Calculated properties

crystal & space group & system & method & remark & result & experiment \\
\hline
PbSn & Pmma & - & PBE+SOC & - & density of states within about 0.2 eV of the Fermi level 0.139 states/eV per atom & - \\
La4N2S3(100) & Pnnm & d_slab = 10.2 Å & DFT (LDA) & doubtful: it includes the strain energy of another functional's geometry & surface energy 1.11 J/m² & - \\
SiSn & P63mc & - & DFT-PBEsol & doubtful: the gap is so narrow that the bands may be crossed or inverted & calculated smallest direct gap 0.101 eV & - \\
ZrSSe(110) & Imma & d_slab = 8.0 Å & DFT-r2SCAN & - & electron affinity 5.10 eV & - \\
beta-indium monoselenide & - & isolated sheet, 1-layer-thick film & PBE+D3(BJ) & - & calculated smallest direct gap 1.752 eV & InSe (P63/mmc): band gap = 1.34 eV (as the energy of the lowest free exciton, at 17 K, by optical absorption, on a single crystal) \\
Hf3TiC4(110) & P4/mmm & d_slab = 6.8 Å & PET-MAD-S 1.6 (machine-learned potential) & - & surface energy 1.86 J/m² & - \\
NaPt2Se3 & P63mc & neutral Pt vacancy (4-fold site), supercell of 24 atoms & PBE0 & - & calculated widest gap near the Fermi level 0.919 eV; calculated gap between filled and empty levels 0.919 eV & - \\
cadmium metal (Cd) & - & (001)-oriented film, around 11 angstroms thick, outermost cadmium swapped out for silver & DFT-PBE & - & mean distance to the nearest neighbour 2.937 Å; height between the outermost atoms 7.912 Å; distance from a replaced site to the nearest atom of the rest of the film 2.894 Å & - \\
MnO & R-3m & Cl substituting for O, 1 in 14 & DFT-r2SCAN & - & lattice constant a 3.200 Å; lattice constant c 7.623 Å; mean distance from the doped site to its 6 nearest neighbours 2.489 Å; change in volume per atom 4.718 % & - \\
In3Al2GaSe4Te2 & - & isolated sheet & PBE+SOC & doubtful: it includes the strain energy of another functional's geometry & energy of mixing from In3Ga3Se4Te2 and In3Al3Se4Te2 as such sheets 2.537 meV/atom & - \\
Hf2Ag & I4/mmm & - & SevenNet-l3i5 (machine-learned potential) & - & formation energy -0.12 eV per atom & - \\
CuCd2GaS4 & I-42m & Ag substituting for Cu, 1 in 5 & DFT-r2SCAN & - & lattice constant a 5.603 Å; lattice constant c 11.27 Å; mean distance from the doped site to its 4 nearest neighbours 2.553 Å; change in volume per atom 1.444 % & - \\
L21 Ni2ZnGe & - & neutral Ge vacancy, 32-atom supercell, elemental reference states & DFT-PBEsol & - & formation energy 1.70 eV & - \\
Ge5SiN8 & I-4 & - & MACE-MPA-0 (machine-learned potential) & - & elastic constant C44 129.9 GPa; Poisson's ratio (Hill average) 0.282; Vickers hardness (empirical estimate) 14.40 GPa & - \\
2H-tungsten telluride & - & isolated sheet, 1-layer-thick film & optB88-vdW & - & electron affinity 3.88 eV & - \\
ZrTiSi2 & Pmn21 & - & DFT-PBEsol & - & volume 15.9 Å³ per atom & - \\
SnGeO4 & P-421m & - & HSE06@PBE & - & calculated band gap 2.80 eV & - \\
Ga4Te3Se & P3m1 & neutral Te-on-Se antisite, 32-atom cell, from the pure elements & DFT (LDA) & doubtful: it includes the strain energy of another functional's geometry & formation energy 0.25 eV & - \\
CuPt-ordered InAlP2 & - & - & PET-MAD-S 1.6+D3(BJ) (machine-learned potential) & - & formation energy -0.51 eV per atom & - \\
alpha-PbO2-type stannic oxide(100) & - & d_slab = 4.8 Å & DFT-PBEsol & - & surface energy 1.66 J/m² & - \\
Si5Ge3 & Cm & - & DFT-PBEsol & - & volume 22.0 Å³ per atom & - \\
Ga3AlP2As2 & R3m & (11-20) surface, 7.9 Å film & DFT-PBEsol & - & surface energy 0.78 J/m² & - \\
Cr3Si-type Zr3Hg & - & neutral Zr vacancy, supercell of 32 atoms & DFT-PBEsol & - & density of states within about 0.4 eV of the Fermi level 0.958 states/eV per atom & - \\
rock-salt yttrium mononitride & Fm-3m & - & DFT-PBEsol & - & lattice constant a 4.856 Å; density 5.968 g/cm³; mean distance to the nearest neighbour 2.428 Å; mean distance from Y to its 6 nearest neighbours 2.428 Å & a = 4.877 Å (NaCl type, 296 K), density = 5.89 g/cm³ (X-ray density) \\
Li2Zn2PAs(11-20) & R3m & d_slab = 6.2 Å & DFT-r2SCAN & - & ionization energy 4.40 eV & - \\
tricopper silicide (Cu3Si) & I4/mmm & - & DFT-PBEsol & - & density of states within about 0.2 eV of the Fermi level 0.239 states/eV per atom; mean Fermi velocity 8.880 10⁵ m/s & - \\
GaAlAs2 & Cm & Zn incorporated on the Ga sublattice (site 2 of 2), sublattice concentration 1/9 & revPBE & doubtful: it includes the strain energy of another functional's geometry & substitution energy 0.83 eV & - \\
Ti4SnGeO12 & C222 & - & DFT-PBEsol & doubtful & hole mass (harmonic mean over directions) 2.774 m_e & - \\
brucite H2MgO2 & - & - & MACE-MPA-0+D3(BJ) (machine-learned potential) & - & elastic constant C44 33.72 GPa; Poisson's ratio (Hill average) 0.210 & C44 = 21.7 GPa (brucite, trigonal, single crystal, 300 K, Brillouin scattering) \\
SrCaSbI(110) & P4/mmm & d_slab = 13.2 Å & DFT-PBEsol & - & ionization energy 3.56 eV & - \\
BaH2 & Fm-3m & K substituting for Ba, 1 in 16 & optB88-vdW & doubtful: the moment doesn't fit the electron count, so bands are partly filled on this k-mesh & net spin moment of the cell 0.749 μB; largest spin moment on one atom 0.021 μB & - \\
WTiIr2O8 & Immm & - & DFT-r2SCAN & - & density of states within about 0.4 eV of the Fermi level 0.278 states/eV per atom & - \\